Calculations on Li3Ni4CoO8 (C2/m, no. 12) with r²SCAN yield an average volume per atom of 8.4 Å^3/atom.

With r²SCAN, we obtain for Hg2Ir2O7 (Fd-3m, no. 227) an average volume per atom of 12.1 Å^3/atom.

With r2SCAN+rVV10, we obtain for Pd3Bi2S2 (I213, no. 199) an average volume per atom of 20.7 Å^3/atom.

With r²SCAN, we obtain for MgZr3Co8 (R3m, no. 160) an average volume per atom of 13.7 Å^3/atom.

Calculations on Ba2Cd3In (Cm, no. 8) with r2SCAN+rVV10 yield an average volume per atom of 31.4 Å^3/atom.

With r2SCAN+U, we obtain for α-BaCr2O7 an average volume per atom of 16.0 Å^3/atom. In the lab, BaCr2O7 (C2/c) shows a volume of 16.02 Å³/atom (diffraction).

With r2SCAN+rVV10, we obtain for pseudobrookite-type Ga2TiO5 an average volume per atom of 11.0 Å^3/atom.

Calculations on BaNdAl3O7 (Cmm2, no. 35) with r²SCAN yield an average volume per atom of 14.0 Å^3/atom.

With r2SCAN+rVV10, we obtain for Sm3WO6(BO3) (P63, no. 173) an average volume per atom of 12.3 Å^3/atom.

Calculations on powellite (CaMoO4) with r2SCANh yield an average volume per atom of 12.9 Å^3/atom. In experiments on it, the volume is 12.98 Å³/atom (diffraction).

Calculations on ScInN2 (Pmc21, no. 26) with HSE06 yield an average volume per atom of 14.8 Å^3/atom.

Calculations on MgZnSeS (P3m1, no. 156) with r2SCAN+rVV10 yield an average volume per atom of 22.6 Å^3/atom.